Computed values

Calculations on VFe2Ni5 (I4/mmm) with PET-OMat-S (machine-learned potential) yield an atomic volume of 11.2 A^3/atom. With vdW-DF3-opt1, we obtain for MgTe (R3m, No. 160) an atomic volume of 33.4 A^3/atom. Experimentally, MgTe (P63mc) has a volume of 33.00 Å³/atom (diffraction). With PBEsol, we obtain for CdCoFe (P3m1, No. 156) an atomic volume of 13.5 A^3/atom. With LDA, we obtain for NiCo$_2$Fe (I-4m2, No. 119) (ε$_{biax}$ = +1.6% in the (001) plane) an atomic volume of 10.3 A^3/atom.